DFT results

cubic BaTiO3; WC; volume per atom: 12.6 Å3/atom [lab value: volume 12.89 Å³/atom (diffraction)]
In3B2N5 (R3m); PET-OMAD-S (machine-learned potential); volume per atom: 11.6 Å3/atom
monoclinic Hf1 O4 V1 (Pc); PET-OMat-S (machine-learned potential); volume per atom: 10.9 Å3/atom
tetragonal Ba1 Ca1 Hf2 O6 (I-42m); DFT (PBE); volume per atom: 14.0 Å3/atom
tetragonal Nb1 Ru4 Ta1 Ti2 (P4/mmm), +2% uniaxial strain along [110]; r2SCAN meta-GGA; volume per atom: 15.2 Å3/atom
rhombohedral As2 Cd1 Ge1 (R3m), at 12 GPa; DFT (PBEsol); volume per atom: 22.1 Å3/atom
6H-ZnS (P63mc), started as P63mc (form 2); SevenNet-l3i5+D3(BJ) (machine-learned potential); volume per atom: 19.5 Å3/atom [lab value: ZnS (10-layer polytype, P63mc): volume 19.76 Å³/atom (diffraction)]
trigonal Co1 Cu1 Pd1 (P-3m1), -1.5% biaxial strain in the (0001) plane; EAM (force field); volume per atom: 12.6 Å3/atom
PtBi2 (P31m); DFT-LDA; volume per atom: 24.8 Å3/atom [lab value: PtBi2 (Pa-3): volume 25.08 Å³/atom (diffraction)]
SnReS4 (Imma); MACE-MPA-0 (machine-learned potential); volume per atom: 21.8 Å3/atom
rhombohedral Fe1 Ru1 Si4 (R-3m); DFT (PBE); volume per atom: 14.0 Å3/atom
monoclinic B2 Co1 Mn1 P2 (Pm); DFT (PBEsol); volume per atom: 10.2 Å3/atom
monoclinic Al1 Ga2 In1 O6 (Cm); MACE-MPA-0 (machine-learned potential); volume per atom: 11.4 Å3/atom
monoclinic Au1 Bi2 Ni1 Sn6 (C2); PET-OMat-S (machine-learned potential); volume per atom: 26.0 Å3/atom
PdCo2Ni (P21/m); PET-OMat-S (machine-learned potential); volume per atom: 12.1 Å3/atom
hexagonal Mo1 N2 Ti1 (P-6m2), -0.5% biaxial strain in the (0001) plane; r2SCAN meta-GGA; volume per atom: 9.8 Å3/atom
monoclinic Ge2 Si2 Ta1 V1 (C2); DFT (PBE); volume per atom: 14.9 Å3/atom
SnC (P63mc); DFT (PBEsol); volume per atom: 15.9 Å3/atom
trigonal Al1 As1 Ga1 N1 (P3m1), +1% biaxial strain in the (0001) plane; SevenNet-l3i5 (machine-learned potential); volume per atom: 17.1 Å3/atom
monoclinic NbTe2, -0.8% biaxial strain in the (001) plane; optB88-vdW; volume per atom: 27.8 Å3/atom [lab value: unstrained NbTe2 (C2/m): volume 26.20 Å³/atom (diffraction)]
orthorhombic Ag1 Ca1 (Cmcm), +1% biaxial strain in the (001) plane; DFT (PBE); volume per atom: 27.7 Å3/atom [lab value: unstrained Ag1 Ca1 (Cmcm): volume 27.22 Å³/atom (diffraction)]
tetragonal Ba2 Nb1 Se6 Sn1 (P4/mmm); DFT (PBEsol); volume per atom: 28.1 Å3/atom
trigonal F6 Na2 V1 (P-31m); DFT (PBE); volume per atom: 13.3 Å3/atom
tetragonal O8 Si3 Ti1 (P-4m2), +1% uniaxial strain along [001]; rigid-ion Morse (force field); volume per atom: 18.5 Å3/atom
monoclinic B4 Co1 Ni3 (Pm); DFT (PBEsol); volume per atom: 7.8 Å3/atom
tetragonal ordered SnS0.5Te0.5 (P4/mmm), at 2 GPa; MACE-MPA-0 (machine-learned potential); volume per atom: 28.0 Å3/atom
tetragonal Bi6 Na1 Y1 (P4/mmm), +1.5% uniaxial strain along [001]; PET-OMAD-S (machine-learned potential); volume per atom: 29.2 Å3/atom
monoclinic Na1 O2 V1 (C2/m), +0.8% biaxial strain in the (100) plane; PET-OMat-S (machine-learned potential); volume per atom: 11.2 Å3/atom
ScBiFe2O6 (R3), -4.5% biaxial strain in the (0001) plane; MACE-MPA-0 (machine-learned potential); volume per atom: 11.6 Å3/atom
trigonal Al3 As1 N1 P1 (P3m1), +2.4% uniaxial strain along [0001]; r2SCAN+D4; volume per atom: 17.6 Å3/atom
monoclinic Pb1 S1 Si2 (Cm); rev-vdW-DF2; volume per atom: 24.7 Å3/atom
trigonal Al8 N5 P3 (P3m1); DFT (PBE); volume per atom: 13.9 Å3/atom